Formula & Symmetry & Case & Functional & Remark & Result & experiment \\
\hline
MoVAl & I4mm & - & optB88-vdW & - & density of states within about 0.2 eV of the Fermi level 0.624 states/eV per atom; mean Fermi velocity 2.730 10⁵ m/s & - \\
SnSiO4 & Cmmm & -1% biaxial strain in the (001) plane & GGA-PBEsol & - & longest distance from Si to its first shell of neighbours 1.872 Å; strain normal to the (001) plane 0.698 % & - \\
Fe5Co3Pt2 & P4/mmm & -1% biaxial strain in the (001) plane & PW91 & - & net magnetic moment 1.99 μB per atom & - \\
In2GaP3 & I-4m2 & - & WC & - & calculated smallest direct gap 0.780 eV & - \\
A-type Y₂O₃ & P-3m1 & - & PBE+SOC & - & hole mass (harmonic mean over directions) 0.906 m_e & - \\
NdAlSi & I4₁md & -1.5% biaxial strain parallel to (001) & GGA-PBE & - & lattice constant a 4.192 Å; lattice constant c 14.70 Å; density 5.127 g/cm³; mean distance to the nearest neighbour 2.684 Å; shortest distance from Al to its first shell of neighbours 2.427 Å; longest distance from Al to its first shell of neighbours 2.439 Å & unstrained NdAlSi (I41md): a = 4.197, c = 14.492 Å (single crystal, 100 K, single-crystal neutron diffraction) \\
AlBN₂ & P-3m1 & - & PBE+D4 & - & calculated smallest direct gap 2.013 eV & - \\
ScB₇N₈ & Amm2 & - & rev-vdW-DF2 & - & hole mass (harmonic mean over directions) 4.913 m_e & - \\
PdCoGaAl & P4mm & 2 GPa & GGA-PBEsol & - & change in volume -1.084 % & - \\
ordered Zr₀.₅Ti₀.₅Si & Pmn2₁ & - & PET-OMAD-S (machine-learned potential) & - & formation energy -0.93 eV per atom & - \\
Ir₂Pd & I4/mmm & -1.6% biaxial strain parallel to (001) & GGA-PBEsol & - & lowest optical phonon at the zone centre (negative if imaginary) 125.3 cm⁻¹ & - \\
Ga₂AlP₃ & Cc & under uniaxial strain of +2.25% in the [001] direction, other dimensions fixed & GGA-PBEsol & - & energy relative to the unstrained cell 4.830 meV/atom; uniaxial stress, positive in tension 3.495 GPa & - \\
ordered Hg₀.₂Mg₀.₈Te & I-4 & - & PET-OMat-S (machine-learned potential) & - & elastic constant C44 14.91 GPa; Poisson's ratio (Hill average) 0.359; longitudinal speed of sound in a polycrystal 3.249 km/s; transverse speed of sound in a polycrystal 1.523 km/s; elastic Debye temperature 156.1 K & - \\
chalcopyrite AgGaS₂ & - & +2% biaxial strain parallel to (001) & PET-OMat-S (machine-learned potential) & - & energy relative to the unstrained cell 2.907 meV/atom; mean in-plane stress, positive in tension 1.123 GPa & - \\
Li₂PdCd & Fm-3m & cell parameters taken from Li₂PdAg & LDA & - & mean distance to the nearest neighbour 2.562 Å; mean distance from the Cd site to its 8 nearest neighbours 2.562 Å & - \\
ordered Mg₀.₂₅Zn₀.₇₅O & P3m1 & +1.2% biaxial strain parallel to (11-20) & GGA-PBEsol & - & energy relative to the unstrained cell 1.956 meV/atom; mean in-plane stress, positive in tension 2.243 GPa & - \\
2H-NbTe₂ & - & - & rVV10 & - & volume 28.3 Å³ per atom & NbTe2 (C2/m): volume = 26.20 Å³/atom (diffraction) \\
MgCu₂VO₄ & P-6m2 & - & AM05 & doubtful & density of states within about 0.2 eV of the Fermi level 0.193 states/eV per atom & - \\
HfZrSi₂O₈ & I-4m2 & +2% uniaxial strain parallel to [001] & optB86b-vdW & - & calculated band gap 4.64 eV & - \\
ScSbO₃ & R3m & - & GGA-PBEsol & - & formation energy -2.44 eV per atom & - \\
TaNbN2 & Pmm2 & Pmm2 order with 50% unlike pairs & LDA & - & density of states within about 0.4 eV of the Fermi level 0.092 states/eV per atom; energy relative to the Pmm2 order with 17% unlike pairs -3.013 meV/atom & - \\
TiRuO₃ & Cc & - & LDA & - & calculated smallest direct gap 0.818 eV & - \\
HfNb₃ & P2/m & - & GGA-PBE & - & volume 19.1 Å³ per atom & - \\
orthorhombic LaScO₃ & Pnma & - & LDA & - & energy relative to the P3m1 structure -237.6 meV/atom & - \\